Simulation summary

1. TaNbO5 (space group Pm), +0.75% biaxial strain in the (001) plane: PBEsol energy relative to the unstrained cell 2.025 meV/atom, mean in-plane stress, positive in tension 3.477 GPa
2. magnesium metastannate (space group P4mm), in the MgGeO₃ lattice: vdW-DF mean electron effective mass 0.27 electron masses
3. TaW intermetallic (space group Cmmm), +1% strain applied along the [010] axis: PBEsol density of states within about 0.2 eV of the Fermi level 0.746 states/eV per atom, mean Fermi velocity 6.386 10⁵ m/s
4. Cl2 Cu1 H4 O4 Pb2 (space group P4mm), under biaxial strain of -2% in the (001) plane: PBEsol lattice constant a 5.707 Å, lattice constant c 5.555 Å, density 5.662 g/cm³, mean distance to the nearest neighbour 1.498 Å, shortest distance from Cl to its first shell of neighbours 2.223 Å, longest distance from Cl to its first shell of neighbours 2.520 Å [experiment: unstrained Cl2 Cu1 H4 O4 Pb2 (P4mm): a = 5.88, c = 5.5 Å (diffraction); unstrained Cl2 Cu1 H4 O4 Pb2 (diaboleite, P4mm): density 5.42 g/cm³ (single crystal, microbalance)]
5. Ge1 Hf1 O8 Ta2 (space group Pmm2): r²SCANh calculated band gap 1.80 eV
6. indium gallium nitride In₂Ga₃N₅ (space group R3m), applied [1-100]–[11-20] shear of +1.5%: r2SCAN calculated smallest direct gap 0.475 eV [experiment: In2Ga3N5 (alloy, P63mc): band gap 2.05 eV (film, optical transmission)]
7. Pb₂Pd₃Al intermetallic (space group R-3m): PBEsol density of states within about 0.2 eV of the Fermi level 0.550 states/eV per atom
8. C1 N2 V1 W2 (space group Cm), under biaxial strain of -3% in the (010) plane: PBEsol lattice constant a 7.172 Å, lattice constant b 2.893 Å, lattice constant c 5.453 Å, density 13.78 g/cm³, mean distance to the nearest neighbour 2.071 Å, shortest distance from C to its first shell of neighbours 2.075 Å
9. Cd2 S7 Se1 Zn6 (space group P3m1), under biaxial strain of +1.6% in the (0001) plane: Stillinger-Weber (force field) energy relative to the unstrained cell 4.927 meV/atom, mean in-plane stress, positive in tension 2.312 GPa
10. lithium tantalum niobium oxide Li₂TaNbO₆ (space group R3), under biaxial strain of -0.75% in the (11-20) plane: PET-OMat-S (machine-learned potential) energy relative to the unstrained cell 1.000 meV/atom, mean in-plane stress, positive in tension -1.964 GPa
11. MnCoSn₂ intermetallic (space group Fm-3m), under biaxial strain of -0.8% in the (111) plane: PBEsol (remark: not the ground state) volume 16.0 Å³ per atom
12. Mo1 Se1 Te1 (space group P6₃mc): HSE06@PBE calculated band gap 0.95 eV